| compound | symmetry | system | method | remark | result | experiment |
|---|---|---|---|---|---|---|
| ZnCuNiPt | #25 | - | PET-OMat-S (machine-learned potential) | - | bulk elastic modulus 164 GPa | - |
| rock-salt SnTe(001) slab | #225 | film 9.4 angstroms in thickness | LDA | - | ionization energy 4.33 eV | - |
| Cs2Pb2I3ClBr2 | Fmmm | - | SevenNet-0 (machine-learned potential) | - | atomic volume 46.9 A^3/atom | - |
| AuAg | #166 | Cd incorporated on the Ag sublattice, 1/16 substitution | optB88-vdW | - | DOS within ~0.4 eV of EF 0.267 states/eV per atom | - |
| rock-salt MgS | #225 | neutral Mg vacancy, supercell size: 54 atoms | PBE+D3(BJ) | - | calculated largest energy gap near the Fermi level 2.847 eV; calculated E_gap (HOMO-LUMO) 0.000 eV | - |
| CdO | - | (110) slab, approximately 8 Å thick | GGA-PBE | - | work function Φ 4.87 eV | - |
| Cd6Ca2SiGe | #99 | - | rSCAN | doubtful: it includes the strain energy of another functional's geometry | mixing energy relative to CaCd3Si and CaCd3Ge in the P4/nmm structure 0.372 meV per atom | - |
| GaInO3 | #148 | - | GGA-PBEsol | - | atomic volume 11.1 A^3/atom | GaInO3 (P63/mmc): volume 11.42 Å³/atom (diffraction) |
| 3R-NbS2 | R3m | sheet, 2 layers | r²SCAN+rVV10 | - | work function Φ 6.27 eV | - |
| rock-salt SnAs | Fm-3m | - | GGA-PBEsol | - | DOS within ~0.2 eV of EF 0.310 states/eV per atom; mean Fermi velocity ⟨vF⟩ 15.17 10⁵ m/s | - |
| GeSiO4 | #113 | - | r²SCAN | - | calculated VBM–CBM gap 3.62 eV | - |
| Si3As3N | #176 | - | GGA-PBEsol | doubtful: the gap is so narrow that the bands may be inverted | harmonic mean of the directional hole effective masses 0.287 mₑ | - |